[GGA-PBEsol] O3-lithium nickel oxide, 8 GPa: magnetic moment = 0.25 μB/atom
[GGA-PBEsol] Ir3Fe [No. 63], biaxial ε∥ = -1%, (001) plane: magnetic moment = 0.00 μB/atom
[r²SCAN] PuCo3 [No. 166], under biaxial strain of +1.5% in the (0001) plane, other dimensions fixed: magnetic moment = 2.01 μB/atom
[WC] Pt7Co [I4/mmm] (remark: not the ground state): magnetic moment = 0.00 μB/atom
[PBEsol+SOC] FeCo2Ga [No. 123]: magnetic moment = 1.22 μB/atom [experiment: FeCo2Ga (Fm-3m): saturation moment per atom 1.29 μB (at 4.2 or 5 K)]
[HSE] MgMn2Hg2Te5 [No. 8], cell parameters taken from MgCd2Hg2Te5: magnetic moment = 1.00 μB/atom
[HSE] Ta2FeIr2CoAl2 [No. 115]: magnetic moment = 0.62 μB/atom
[HSE] CuFe2IO6 [No. 146], cell parameters taken from CuNi2IO6: magnetic moment = 1.00 μB/atom
[WC] Tl2MnSiSe4 [I-42m]: magnetic moment = 0.00 μB/atom
[OFR2] BaLaMn2S5 [No. 123], biaxial ε∥ = -1.5%, (001) plane: magnetic moment = 0.97 μB/atom
[LDA] VTi3S4Te4 [No. 156], cell parameters taken from VSn3S4Te4: magnetic moment = 0.10 μB/atom
[PBEsol+SOC] MnFe2Si [No. 225]: magnetic moment = 0.75 μB/atom [experiment: saturation moment per atom 0.65 μB (magnetization)]
[EV93] B20 manganese monosilicide [No. 198], uniaxial [001] strain of +0.5%: magnetic moment = 0.50 μB/atom [experiment: unstrained MnSi (P213): saturation moment per atom 0.2 μB (magnetization measurement)]
[GGA-PBEsol] AgCu2MnSe4 [No. 40]: magnetic moment = 0.27 μB/atom
[r2SCAN+rVV10] Mn2MoS4Se2 [P3m1]: magnetic moment = 0.67 μB/atom
[GGA-PBEsol] PuRhIn [No. 189] (remark: not the ground state): magnetic moment = 1.74 μB/atom